DFT results

W2MoSi6 [C222], +4.5% shear strain between [100] and [001]; GGA-PBE; calculated E_gap: 0.00 eV
layered perovskite Cs3Sb2Br9, uniaxial strain ε = +2% along [1-100]; WC; calculated E_gap: 1.96 eV; vs experimental value: unstrained Cs3Sb2Br9 (trigonal, P-3m1): optical gap 2.3 eV
ordered BaS0.5Te0.5 [No. 166], under biaxial strain of +1.5% in the (0001) plane; HSE06@PBE; calculated E_gap: 2.40 eV
BaAg2O2 [I41/amd]; GGA-PBE; calculated E_gap: 1.88 eV
cubic BaZrO3 [Pm-3m], at 6 GPa; PBE0@PBE; calculated E_gap: 5.77 eV; vs experimental value: BaZrO3 (Pm-3m) at ambient pressure: band gap 5.1 eV (powder, UV-vis diffuse reflectance)
Na2WO4 [Fd-3m], +1.6% biaxial strain in the (001) plane; GGA-PBE; calculated E_gap: 4.83 eV
2H-CuScO2 [No. 194], under biaxial strain of -1% in the (0001) plane; GLLB-SC; calculated E_gap: 4.41 eV; vs experimental value: unstrained CuScO2 (phase not stated): optical gap 3.3 eV
InGa2AlO6 [No. 146], -4.5% biaxial strain in (0001), no Poisson relaxation; HSE06@PBE; calculated E_gap: 5.20 eV
SbSI [No. 62]; SCAN; calculated E_gap: 1.73 eV; vs experimental value: optical gap 1.95 eV (paraelectric, 300 K, optical absorption edge)
CuNi2O3 [No. 164]; r²SCAN; calculated E_gap: 0.00 eV
InGaPAs [No. 160]; MS2; calculated E_gap: 0.39 eV
NaTa3O8 [No. 59], uniaxial strain ε = -1.2% along [010]; HSE06@PBE; calculated E_gap: 5.05 eV
In2AlGaN4 [No. 156], uniaxial strain ε = +1.6% along [11-20]; r2SCAN+rVV10; calculated E_gap: 0.94 eV
wurtzite ZnO, uniaxial strain ε = -1.5% along [11-20]; HSE06@PBE; calculated E_gap: 2.55 eV; vs experimental value: unstrained ZnO (P63mc): band gap 3.37 eV (powder, 10 K, photoluminescence)
Ge2As2Te5 [No. 164], under biaxial strain of -2% in the (0001) plane; HSE06@PBE; calculated E_gap: 0.36 eV
MgGeAs2 [No. 33]; PBE0@PBE; calculated E_gap: 2.16 eV
ordered W0.5Mo0.5Te2 [No. 164], under biaxial strain of -0.75% in the (0001) plane; HSE06@PBE; calculated E_gap: 1.08 eV
MnCo [No. 221], under biaxial strain of +1.5% in the (111) plane; LDA; calculated E_gap: 0.00 eV
4H-Ge, +3.6% shear, axes [1-100] and [11-20]; GGA-PBE; calculated E_gap: 0.00 eV
sinoite (Si2N2O), P = 4 GPa; HSEsol; calculated E_gap: 6.77 eV
ScGa2AlO6 [No. 146], under biaxial strain of -2.25% in the (0001) plane; GGA-PBE; calculated E_gap: 4.54 eV
HfFe6Ge6 [No. 191]; optB88-vdW; calculated E_gap: 0.00 eV
GaAl2BN4 [No. 156]; GW (G0W0 from PBE); calculated E_gap: 4.71 eV
rock-salt BaSe; HSE06@PBE; calculated E_gap: 2.74 eV; vs experimental value: band gap 3.42 eV (NaCl type, single crystal, 2 K, indirect, X conduction band to Gamma valence band)